Computed values

[r²SCAN] Ta26C27 [Fm-3m], no spin: volume = 11 Å³/atom
[r2SCAN+rVV10] HfGeS [P4/nmm]: bulk modulus = 138 GPa
[r2SCAN+rVV10] Mg8Se2S5Cl2 [Immm]: energy of formation = -1.7 eV/atom
[r²SCAN] CsTa9GaTe4 [P4/mmm]: bulk modulus = 58 GPa
[r2SCAN+rVV10] TlBiS2 [R-3m]: volume = 27 Å³/atom; vs experimental value: volume = 26.59 Å³/atom (295 K, diffraction)
[r²SCAN] Nd5RuGe3 [Pnma], no spin: volume = 26 Å³/atom
[r2SCAN+rVV10] Zr2Si2TeSe [P4mm]: energy of formation = -1.1 eV/atom
[r²SCAN] Hf5CuSn3 [P63/mcm]: net moment = 0.0 μB/atom
[r2SCANh] CuAu-I ordered In0.5Ga0.5As: net moment = 0.0 μB/atom
[r²SCAN] CaNd6N7 [R-3]: density = 7.03 g/cm³, energy above competing phases = 40 meV/atom, states at Fermi level = 0.55 per eV per atom
[r²SCAN] Nb4VS4 [I4/m], (100) surface: surface energy = 0.9 J/m2
[r2SCAN+rVV10] zirconium(II) bromide (ZrBr2) [P-1], (3-10) surface: surface energy = 0.2 J/m2
[r2SCAN+rVV10] Ba3SnS [Pnma]: volume = 41 Å³/atom
[r²SCAN] HfZrO4 [I-4m2]: density = 6.51 g/cm³, energy above competing phases = 41 meV/atom, cohesive energy = 7.63 eV/atom
[HSE06] ZnAlPSe [P3m1]: calculated band gap = 2.7 eV
[r²SCAN] HfNbS3 [C2/m]: density = 6.32 g/cm³, energy above competing phases = 94 meV/atom, cohesive energy = 5.80 eV/atom, states at Fermi level = 0.12 per eV per atom
[r²SCAN] Ba4Ir2O9 [P-3m1]: density = 7.50 g/cm³, energy above competing phases = 25 meV/atom, cohesive energy = 5.27 eV/atom, states at Fermi level = 0.17 per eV per atom
[r2SCAN, without spin-orbit coupling, at 300 K] celestine (strontium sulphate): density-of-states mass of the electrons = 0.49 mₑ, density-of-states mass of the holes = 7.50 mₑ
[r²SCAN] Zr2O3I2 [C2/m]: shear modulus = 18 GPa, Young's modulus = 44 GPa
[r2SCANh] TlGa26As27 [F-43m]: energy of formation = -0.5 eV/atom
[r²SCAN] YBi2Mn3O11 [Pn-3]: energy of formation = -2.1 eV/atom
[r²SCAN] BaAu2Sn [P63/mmc]: energy of formation = -0.6 eV/atom
[r²SCAN] Ti3Ir2C2 [R-3m]: bulk modulus = 249 GPa
[r²SCAN] SrSc4Ru3Sb [P4/nmm]: density = 6.07 g/cm³, energy above competing phases = -39 meV/atom, cohesive energy = 5.15 eV/atom, states at Fermi level = 0.41 per eV per atom